Computed values

Formula & Method & Volume per atom [Å³/atom] & measured \\
\hline
marcasite RuP2 & DFT-PBEsol & 14.3 & volume = 14.42 Å³/atom (diffraction) \\